DFT results

We ran MACE-MPA-0 (machine-learned potential) on wolframite-type MoMgO4 [P2/c] (at 4 GPa) and found that its volume is 11.1 Å³/atom. When MoMgO4 (C2/m) at ambient pressure is measured, the volume is 13.23 Å³/atom (293 K, diffraction). We ran hybrid DFT (HSE06) on NbTaHfC3 [Imm2] (-1.5% uniaxial strain along [100]) and found that its calculated band gap is 0.00 eV. We ran EAM (force field) on B2 FeCo [Pm-3m] (-2% biaxial strain in the (111) plane) and found that its lowest optical phonon at the zone centre (negative if imaginary) is 276.5 cm⁻¹. We ran QSGW on HfZnN2 [P3m1] (at 10 GPa) and found that its calculated smallest direct gap is 4.204 eV. When Ca4Cu [Pm-3m] is calculated with DFT (r2SCAN), the density is 2.004 g/cm³, the mean distance to the nearest neighbour is 3.088 Å, the lattice constant a is 5.703 Å and the mean distance from the Cu site to its 6 nearest neighbours is 2.851 Å. When Ga [P-1] is calculated with DFT (LDA), the calculated band gap is 0.00 eV. Experiment gives Ga (Cmce) a band gap of 0 eV (a metal, no gap). We ran r²SCAN+SOC on NaSrRhF6 [P312] and found that its calculated smallest direct gap is 2.660 eV. We ran DFT (r2SCAN) on Sn2Pd2Sr [C2/m] and found that its density is 7.474 g/cm³, its mean distance to the nearest neighbour is 2.785 Å, its lattice constant a is 11.22 Å, its lattice constant b is 4.685 Å, its lattice constant c is 4.893 Å and its β of the conventional cell is 111.7 °. When Ag2Zr3Hf [P4mm] is calculated with r²SCAN+SOC, the volume is 21.1 Å³/atom. When wurtzite-kesterite ZnCu2SiS4 (-2% uniaxial strain along [100]) is calculated with DFT (PBEsol), the static dielectric constant is 9.6. We ran optB88-vdW on ZnAgLiSiSe3Te [P1] (remark: doubtful) and found that its hole mass (harmonic mean over directions) is 0.683 m_e. When RuIr2MnV2 [I4mm] is calculated with WC, the density of states within about 0.4 eV of the Fermi level is 1.206 states/eV per atom, the spin polarisation near the Fermi level is -16.24 % and the largest spin moment on one atom is 3.436 μB.